Computed values

| crystal | symmetry | system | measured | functional | result |
|---|---|---|---|---|---|
| lead oxide Pb$_{2}$O$_{3}$ | Cmcm, no. 63 | +2% strain along the [100] axis, no transverse cell relaxation | - | PET-MAD-S 1.6 (machine-learned potential) | energy relative to the unstrained structure 3.794 meV/atom; uniaxial stress (tension positive) 3.896 GPa |
| MgSO | R3m, no. 160 | biaxial ε$_{∥}$ = +1.6%, (0001) plane | - | vdW-DF | energy relative to the unstrained structure 3.077 meV/atom; direction-averaged in-plane stress σ$_{ip}$ (positive for tension) 2.039 GPa |
| sodium zinc oxide Na$_{2}$Zn$_{2}$O$_{3}$ | P2$_{1}$/c, no. 14 | biaxial ε$_{∥}$ = -1.2%, (100) plane | - | mBJ | m$_{h}$* (harmonic average over directions) 1.270 m_0 |
| strontium hafnium tin oxide Sr$_{2}$HfSnO$_{6}$ | P4/mmm, no. 123 | under an applied pressure of 4.5 GPa | - | DFT-PBE | unit-cell edge length a 4.096 Å; unit cell dimension c 8.137 Å; density 6.913 g/cm^3; average nearest-neighbor distance ⟨d$_{NN}$⟩ 2.206 Å; shortest Hf–neighbor distance in the first coordination shell 2.042 Å; d$_{max}$ from Hf to its first coordination shell 2.048 Å |
| lead sulfide PbS$_{2}$ | I4/mcm, no. 140 | biaxial ε$_{∥}$ = -1%, (100) plane | - | DFT (r2SCAN) | computed min. direct gap 1.022 eV |
| LiSbO$_{2}$ | P3m1, no. 156 | - | - | PBE+D3(BJ) | ΔH$_{f}$ -1.4 eV atom⁻¹ |
| yttrium zirconium oxide Y$_{2}$ZrO$_{5}$ | Cmcm, no. 63 | - | - | DFT-PBE | CBM effective mass 0.54 m_0 |
| tantalum tungsten molybdenum selenide TaW$_{2}$MoSe$_{8}$ | P$\bar{6}$m2, no. 187 | - | - | PBE+D3(BJ) | average volume per atom 20 A^3/atom |
| Zr10CrSb5 | I422 | +2% uniaxial strain along [110] | - | revPBE | average volume per atom 22 A^3/atom |
| TaTe2 | R-3m | -3% uniaxial strain along [11-20] | - | DFT (LDA) | lowest ω$_{opt}$(Γ) (< 0 if imaginary) 111.2 cm⁻¹ |
| CaCu5-type LaNi5 | P6/mmm | -0.8% biaxial strain in the (0001) plane | - | WC | total magnetic moment per atom 0.2 μB per atom |
| Ni$_{3}$Sn$_{4}$ intermetallic | C2/m, no. 12 | [010] axis strained uniaxially by +0.5% | - | PET-MAD-S 1.6 (machine-learned potential) | energy relative to the unstrained structure 0.128 meV/atom; uniaxial stress (tension positive) 0.490 GPa |
| magnesium zinc oxide MgZn$_{2}$O$_{3}$ | Cmc2$_{1}$, no. 36 | +2% biaxial (010) strain at constant perpendicular cell length | MgZn2O3 (alloy, P63mc): band gap 3.99 eV (film, optical transmission) | DFT-PBE | computed min. direct gap 1.366 eV |
| GaAlBi2 | P3m1 | -4.5% uniaxial strain along [0001], other dimensions held | - | DFT-PBEsol | average nearest-neighbor distance ⟨d$_{NN}$⟩ 2.692 Å; shortest Ga–neighbor distance in the first coordination shell 2.685 Å; d$_{max}$ from Ga to its first coordination shell 2.712 Å |
| BiSbS$_{3}$ | C2/m, no. 12 | - | - | rVV10 | computed band gap 0.6 eV |
| Li3Te4TaO12 | P1 | -2.25% biaxial strain in the (001) plane | - | DFT-PBE | m$_{h}$* (harmonic average over directions) 2.916 m_0; energy relative to the unstrained structure 2.448 meV/atom; direction-averaged in-plane stress σ$_{ip}$ (positive for tension) -1.035 GPa |